Computed values

Calculations on trigonal FeMn2Ba3O9 (space group P3m1) with DFT (PBEsol) yield a mass density of 6.679 g/cm^3, a mean NN distance of 2.057 Å, an a of 5.527 Å, a lattice constant c of 6.781 Å and an average distance from the Ba site to its 12 nearest neighbors of 2.766 Å.
With TASK, we obtain for orthorhombic La2MgCaO5 (space group Immm) a harmonic mean of the directional hole effective masses of 1.350 mₑ.
Calculations on monoclinic PdPtSi2 (space group P21/m) (under biaxial strain of -3% in the (100) plane, other dimensions fixed) with DFT (r2SCAN) yield a near-Fermi-level density of states (DOS, window half-width ≈ 0.2 eV) of 0.228 states/eV per atom, a strain energy per atom of 38.22 meV atom⁻¹ and a mean in-plane normal stress in the tension-positive convention of -14.65 GPa.
With DFT (LDA), we obtain for hexagonal WSe2 (space group P-6m2) (under biaxial strain of +3% in the (0001) plane) a harmonic mean of the directional hole effective masses of 0.768 mₑ, a strain energy per atom of 25.05 meV atom⁻¹ and a mean in-plane normal stress in the tension-positive convention of 6.402 GPa. In experiments on WSe2 (monolayer, P63/mmc), the hole mass is 0.45 m_e (monolayer, temperature dependence of Shubnikov-de Haas oscillation amplitude).